DFT results

* BaRhAl2 (R-3m, #166): r²SCAN-L atomic volume 24.5 Å^3/atom
* TaW2Ga (P4/mmm, #123), in the unit cell of TaV2Ga: MS-PBEl near-Fermi-level density of states (DOS, window half-width ≈ 0.2 eV) 0.689 states/eV per atom, average band velocity magnitude at E_F 3.935 10⁵ m/s
* LaHfPd2 (P4/mmm, #123): hybrid DFT (HSE06) (remark: doubtful: it includes the strain energy of another functional's geometry) enthalpy of formation -0.80 eV/atom
* selenium (Se) (C2/m, #12), pressurized to 1 GPa: r²SCAN+D3(BJ) calculated energy gap 0.36 eV; vs expt.: Se (hexagonal tellurium structure) at ambient pressure: band gap 1.8 eV (298 K)
* TiPtSe4 (P-3m1): r²SCAN+D3(BJ) enthalpy of formation -0.86 eV/atom
* Na2CaZnF6 (Fm-3m, #225): DFT (r2SCAN) wavenumber of the lowest-lying optical phonon at the Brillouin zone centre (negative if imaginary) -139.2 1/cm, mean electronic dielectric constant ε_∞ 1.984, long-wavelength index of refraction (isotropic average) 1.408, refractive index difference n_e − n_o 0.000
* Ti4CN3 (Cmmm, #65): vdW-DF3-opt2 calculated energy gap 0.00 eV
* MoAl5 (P-62m, #189): MACE-MPA-0 (machine-learned potential) wavenumber of the lowest-lying optical phonon at the Brillouin zone centre (negative if imaginary) 134.8 1/cm
* Sb2CrO2Se3 (I4/mmm, #139): BEEF-vdW atomic volume 18.9 Å^3/atom
* ZrPtGe (F-43m): GLLB-SC conduction-band effective mass 0.83 m0
* cubic Laves phase LaRu2: optPBE-vdW atomic volume 19.3 Å^3/atom; vs expt.: volume 19.10 Å³/atom (diffraction)
* In2Ga3P4Sb (R3m, #160), under biaxial strain of +0.8% in the (0001) plane: DFT (r2SCAN) strain perpendicular to the (0001) plane -0.387 %
* Sc2ZrCo3 (P4/mmm, #123): HSEsol calculated energy gap 0.00 eV
* NiCuAg3 (Cm, #8): SCAN (remark: doubtful: it includes the strain energy of another functional's geometry) enthalpy of formation 0.20 eV/atom
* InGa2AlP4 (I-4, #82): DFT (r2SCAN) highest zone-center phonon frequency of the computed cell 423.0 1/cm, alloy formation enthalpy from the I-42m parent compounds In3AlP4 and Ga3AlP4 9.749 meV atom⁻¹
* AgCu5 (P4/mmm, #123), +1.5% [110] uniaxial strain: EAM (force field) atomic volume 12.8 Å^3/atom